When monoclinic Bi4I4SSe3 (Pm) is calculated with PET-MAD-S 1.6 (machine-learned potential), the elastic-constant Debye temperature TD is 100.4 K.

When Sb-site Te in tetragonal AgCuMn2Sb2 (P-4m2) (site fraction 1/8) is calculated with PW91, the density of states within about 0.4 eV of the Fermi energy is 0.509 states/eV per atom, the spin polarisation in the vicinity of the Fermi level is -1.81 %, the net spin magnetic moment per cell is 0.661 Bohr magnetons and the largest on-site spin moment is 3.932 Bohr magnetons.

When a neutral Y monovacancy in monoclinic CIY (C2/m) (calculated in a cell of 24 atoms) is calculated with PBE+D3(BJ), the average outward breathing displacement of the defect's nearest neighbours is 0.115 Å and the greatest distance moved by any host atom is 0.184 Å.

When Ba2HFCl2 (P-4m2) is calculated with PBE, the calculated bandgap energy is 3.9 eV.

When the (110) facet of CsCl-type MgRh (Pm-3m) (d_slab = 6.5 Å) is calculated with PBEsol, the E_surf is 1.8 J m-2.

When the (010) facet of monoclinic ordered GaP0.25As0.75 (Cm) (d_slab = 8.0 Å) is calculated with PBE, the calculated minimum direct band gap is 1.319 eV. As measured, GaP0.25As0.75 (alloy, F-43m) has a band gap of 1.72 eV (film, photoluminescence).

We ran PBE on the neutral O interstitial in rhombohedral ordered Hf0.5Ti0.5C (R-3m) (28-atom supercell, referenced to the pure elements) (remark: doubtful: it includes the strain energy of another functional's geometry) and found that its formation energy E_f is 1.7 eV.

We ran PBEsol on the neutral H interstitial in rhombohedral ordered ScIn0.5Al0.5O3 (R3) (40-atom supercell, referenced to the pure elements) and found that its formation energy E_f is 2.1 eV.

When a neutral Al-on-Sb antisite defect in cubic AlSb (aluminium antimonide) (F-43m) (calculated in a cell of 32 atoms) is calculated with LDA, the calculated largest spacing between adjacent energy levels near the Fermi level is 0.804 eV and the calculated gap between the highest occupied and lowest unoccupied levels is 0.000 eV. Experiment gives undoped AlSb (zincblende, F-43m) a band gap of 1.63 eV.

We ran PBEsol on Te-site Bi in a sheet of GaTe (gallium monotelluride) (site fraction 1/18) (remark: doubtful) and found that its net spin magnetic moment per cell is 0.500 Bohr magnetons and its largest on-site spin moment is 0.051 Bohr magnetons.

We ran PBEsol on the (010) facet of orthorhombic IrSi2Ti (Pmc21) (d_slab = 9.3 Å) and found that its density of states within about 0.2 eV of the Fermi energy is 0.701 states/eV per atom.

We ran PBE+D3(BJ) on a two-dimensional (2D) nanosheet of rhombohedral HfS6TiZr (R3) (thickness of 2 layers) and found that its conduction band minimum below the vacuum level is 5.6 eV.

We ran HSE06@PBE on a two-dimensional (2D) nanosheet of orthorhombic ordered W0.5Mo0.5Se2 (Pmma) (thickness of 2 layers) and found that its ionization energy is 5.2 eV.

We ran MACE-MPA-0 (machine-learned potential) on PtPdSi2 (Pmn21) and found that its cell volume per atom is 15 Å³/atom.

When the (001) facet of cubic Fe (elemental iron) (Im-3m) (d_slab = 13.8 Å) is calculated with WC, the net spin moment is 2.1 μB per atom.

We ran PBE on hexagonal BNaPt3 (P6/mmm) and found that its density of states within about 0.4 eV of the Fermi energy is 0.290 states/eV per atom.

When the (010) facet of orthorhombic Al2As3Ga (Imm2) (d_slab = 12.1 Å) is calculated with PBEsol, the conduction band minimum below the vacuum level is 4.3 eV.

We ran PBE on tetragonal Ni2B (dinickel boride) (I4/mcm) and found that its density of states within about 0.2 eV of the Fermi energy is 0.616 states/eV per atom.

We ran PBEsol on a neutral Ag vacancy (site 3 of 4) in AgAl (P3m1) (32-atom cell, Ag-rich) and found that its formation energy E_f is 0.8 eV.

We ran WC on a two-dimensional (2D) nanosheet of PtS4Ta and found that its work function Φ is 5.2 eV.

When the (100) surface of tetragonal SrTiO3 (I4/mcm) (5.6 Å film) is calculated with HSE03, the calculated minimum direct band gap is 4.412 eV. As measured, bulk SrTiO3 (I4/mcm) has a band gap of 3.2 eV (single crystal, 4.2 K, spectroscopic ellipsometry).

When the (001) facet of monoclinic ordered ZrGe0.5Si1.5 (C2/m) (d_slab = 22.3 Å) is calculated with PBE, the E_surf is 1.2 J m-2.

When monoclinic AlInN3Sc (Cc) is calculated with PBE, the Hill shear modulus is 62.67 GPa and the Hill-averaged Young's modulus is 164.8 GPa.

When Heusler Co2MnSi is calculated with r2SCAN (remark: doubtful: the average over energy may be far from the value at the Fermi level itself, and can even change the other way), the spin polarisation in the vicinity of the Fermi level is 91.59 %.

When the (11-20) facet of trigonal FeMnSe2 (P-3m1) (d_slab = 7.6 Å) is calculated with PBE, the E_surf is 0.6 J m-2.

We ran SevenNet-0 (machine-learned potential) on Au-site Cu (next to 6 In and 3 La) in hexagonal AuInLa (P-62m) (site fraction 1/9) and found that its substitution energy is 1.0 eV.

We ran GW (G0W0 from PBEsol) on hexagonal AsBr3Cl2Mg4 (P-62m) and found that its calculated bandgap energy is 3.7 eV.

When the (001) facet of rock-salt lanthanum monosulphide (d_slab = 11.6 Å) is calculated with PBE (remark: doubtful: it includes the strain energy of another functional's geometry), the E_surf is 0.6 J m-2.

When Na2TaNbO6 (R3) is calculated with r2SCAN (remark: doubtful), the hole effective mass (harmonic mean over directions) is 3.438 mₑ.

We ran vdW-DF on monoclinic ordered W0.5Mo0.5Se0.75Te1.25 (Pm) (remark: doubtful: it includes the strain energy of another functional's geometry) and found that its formation energy from the elements is -0.2 eV atom⁻¹.

We ran r2SCAN on the (010) surface of K2Au2GeSe4 (Fddd) (7.0 Å film) (remark: doubtful: it includes the strain energy of another functional's geometry) and found that its E_surf is 0.2 J m-2.

We ran r2SCAN+D3(BJ) on In4TeSeS2 (Pm) and found that its me* is 0.16 mₑ.